[r2SCAN+rVV10] ZnCdCa₂O₂S₂ [P3m1, no. 156]: formation energy = -2.05 eV/atom
[r²SCAN] Nb₅B₆ [Cmmm, no. 65], under uniaxial strain of +0.5% in the [010] direction: lattice constant a = 3.152 Å, lattice constant b = 22.91 Å, lattice constant c = 3.299 Å, density = 7.381 g/cm³, mean distance to the nearest neighbour = 2.100 Å, shortest distance from B to its first shell of neighbours = 1.815 Å
[GGA-PBEsol] InCoY [C2/m, no. 12]: elastic Debye temperature = 246.2 K
[MACE-MPA-0 (machine-learned potential)] CoReTi₄ [Cmmm, no. 65]: volume = 15.1 Å³/atom
[LDA] CrPdO₄ [Cmmm, no. 65], up-up-down spin configuration: net magnetic moment = 0.07 μB/atom
[AM05] Sn₂Ir₂Mg [P3̄m1, no. 164]: formation energy = -0.30 eV/atom
[GGA-PBEsol] Ge₄SSe₂Te [I4̄m2, no. 119]: volume = 22.1 Å³/atom
[HSE] rhombohedral LaFeO3 [R-3c], +2% uniaxial strain along [11-20] (remark: doubtful: the cells may differ in a second way, such as a distortion that only some of them made, so their differences needn't come from the stated change): net magnetic moment = 1.00 μB/atom; vs expt.: unstrained LaFeO3 (orthorhombic perovskite, Pnma): saturation moment per atom = 0.0088 μB (single crystal, in a saturating field, weak ferromagnetic moment of canted antiferromagnet)
[GGA-PBEsol] Co₄Ir₃Ru [C2/m, no. 12], spiral magnetic structure, 120° turn angle (remark: doubtful): energy relative to the parallel start = 64.78 meV per Co atom
[SevenNet-l3i5 (machine-learned potential)] Al₂Ir₂Fe₂NiTi [P4̄m2, no. 115] (remark: not the ground state; without LO-TO splitting): highest zone-center phonon frequency = 339 cm-1
[r²SCAN] rock-salt HgO [Fm-3m], started as rocksalt: formation energy = -0.24 eV/atom; vs expt.: HgO (montroydite (red, orthorhombic), Pnma): formation enthalpy = -90.83 kJ/mol, or -0.4707 eV/atom (298.15 K)
[PET-MAD-S 1.6 (machine-learned potential)] CdPb₄S₂Te₃ [Cm, no. 8], at p = 2 GPa: volume = 29.3 Å³/atom
[GGA-PBEsol] cubic perovskite SrSiO₃, under biaxial strain of -1% in the (001) plane: mean electron effective mass = 0.34 m_e
[LDA] δ-GaSe: theoretical band gap = 0.72 eV; vs expt.: GaSe (P63mc): band gap = 2.3 eV (film, 3 layers, 77 K, scanning tunnelling spectroscopy)
[GGA-PBEsol] Cd₃SeTe₂ [P3̄m1, no. 164]: volume = 25.5 Å³/atom
[HSE] Li5PSe [P4/mmm]: formation energy = -0.99 eV/atom
[r2SCAN+SOC] L10 NiCo, P4/mmm before relaxation: theoretical band gap = 0.00 eV
[DD-r2SCANH] C18H14N2S4 [P21/c], +1% biaxial strain in the (100) plane: theoretical smallest direct gap = 4.093 eV
[GGA-PBEsol] Ge₃Se₄ [C2/m, no. 12], under biaxial strain of -1.6% in the (010) plane: volume = 21.9 Å³/atom
[r²SCAN] Ni₂IrCoSi₄ [Pmm2, no. 25] (remark: doubtful: it includes the strain energy of another functional's geometry): formation energy = -0.43 eV/atom
[MS-B86bl] PbSrO₃ [R3̄c, no. 167]: formation energy = -1.58 eV/atom; vs expt.: PbSrO3 (Pnma): formation enthalpy = -1.968 eV/atom (powder, 298.15 K, isoperibol solution calorimetry in 6M HCl)
[MS-PBEl] AgFe₃Ti₈ [P4/mmm, no. 123] (remark: doubtful: it includes the strain energy of another functional's geometry): formation energy = -0.21 eV/atom
[evGW0@r2SCAN] La3CuO6 [P2/m]: theoretical band gap = 2.70 eV
[HSE] SnSbSe₂ [P2₁/m, no. 11], under biaxial strain of -0.5% in the (001) plane: theoretical band gap = 0.00 eV
[PBEsol0] C₆HF₅O [Cc, no. 9], under uniaxial strain of -2% in the [100] direction: theoretical band gap = 4.98 eV
[PBEsol+D3(BJ)] SiH₃Br [Cmc2₁, no. 36]: formation energy = -0.37 eV/atom
[GGA-PBEsol] InNi₂Np₂ [P4/mbm, no. 127], +3.6% uniaxial deformation along [110], cell otherwise fixed (remark: not the ground state): density of states within about 0.2 eV of the Fermi level = 3.265 states/eV per atom, spin polarisation near the Fermi level = 79.36 %, largest spin moment on one atom = 3.259 μB, uniaxial stress, positive in tension = 4.428 GPa
[r²SCAN] AuAgK₂O₂ [C2/m, no. 12]: mean electron effective mass = 1.03 m_e
[revTPSS] PtSn₂TaS₈ [P2/m, no. 10], under biaxial strain of +1% in the (001) plane (remark: doubtful: the average over energy may be far from the value at the Fermi level itself, and can even change the other way): density of states within about 0.4 eV of the Fermi level = 0.233 states/eV per atom
[optB88-vdW] Ni₃CoMo₄Si₄ [Pm, no. 6], same cell size and shape as Ti₄CoNi₃Si₄: density of states within about 0.4 eV of the Fermi level = 0.788 states/eV per atom
[GGA-PBEsol] TiFe2CoNi [P4mm]: net magnetic moment = 1.48 μB/atom
[GGA-PBEsol] PbTi₄C₂Se [P6̄m2, no. 187]: density of states within about 0.2 eV of the Fermi level = 0.460 states/eV per atom